crystal  symmetry  system  theory  remark  result  lab value
hexagonal ZnS  P6$_3$mc  +2% biaxial strain parallel to (0001)  PBEsol  without LO-TO splitting  highest optical phonon frequency at Γ 331 cm⁻¹  unstrained ZnS (F-43m): highest zone-centre phonon 277 cm⁻¹ (Raman scattering at room temperature)
hexagonal Mg$_3$BN$_3$  -  +1.5% biaxial strain parallel to (0001)  r2SCAN  without LO-TO splitting  highest optical phonon frequency at Γ 1837 cm⁻¹  -
trigonal HfTi$_2$SiC$_4$  P3m1  (0001)-plane biaxial strain: +1.6%, cell clamped out of plane  r2SCAN+D3(BJ)-ATM  -  calculated E$_g$ (direct) 1.206 eV  -
B4NP2Sb  P3m1  -  r2SCAN  -  volume per atom 11.9 Å³ per atom  -
cubic Rb$_6$OTe$_2$  Fm$\bar{3}$m  lattice parameters set to Cs$_6$OTe$_2$ values  PBEsol  -  Δn (n$_e$ − n$_o$) 0.000  -
hexagonal Ca$_2$AuCuP$_2$  P$\bar{6}$m2  -  vdW-DF2  -  calculated bandgap energy 0.00 eV  -
monoclinic PbGe$_2$Te$_3$  Cm  (001)-plane biaxial strain: +2%, cell clamped out of plane  HSE06  -  calculated bandgap energy 0.92 eV  -
Ca2Pd2Ru2Si3Ge  C2  -  r2SCAN  -  formation energy from the elements -0.78 eV atom⁻¹  -